First-principles data

Calculations on a neutral native Te interstitial (Te_i) in ZrBaTe6 (#38) (cell size N_atoms = 32) with PBE+D3(BJ) yield a maximum change in position of a host atom of 0.962 angstrom. With LDA, we obtain for an isolated sheet of TiZrHfSe6 (#149) (2-layer stack) a calculated bandgap energy of 0.00 eV. With PBEsol, we obtain for zinc-blende GaP a calculated bandgap energy of 1.45 eV. Experimentally, it has a band gap of 2.3 eV (zinc-blende, indirect). Calculations on an Al2AsN(010) slab (#8) (film thickness 5.4 Å) with MACE-MPA-0 (machine-learned potential) yield a surface formation energy of 0.71 J/m^2. Calculations on a neutral Sn antisite on the Si site (Sn_Si) (site 1 of 2) in ordered Sn0.1Si0.4Ge0.5 (#119) (vs. pure elements, 30 atoms/cell) with PET-OMAD-S (machine-learned potential) yield a defect formation enthalpy ΔHf of 0.19 eV. Calculations on CrNbP (#62) with r2SCAN (remark: doubtful: the cell's symmetry or starting geometry may have kept it from a lower structure) yield a density of states within about 0.4 eV of the Fermi energy of 0.473 states/eV per atom, an electron spin polarization in an energy window around EF of 8.89 % and a maximum local spin moment of 1.988 μ_B. With LDA, we obtain for a D022 Al3Ta(100) slab (film thickness 7.7 Å) (remark: doubtful: it includes the strain energy of another functional's geometry) a surface formation energy of 2.25 J/m^2. With LDA, we obtain for the (10-10) surface of wurtzite ZnO (P63mc) (8.5 Å film) an ionization energy of 6.24 eV. In the lab, it shows an ionisation energy of 7.82 eV ((10-10) face).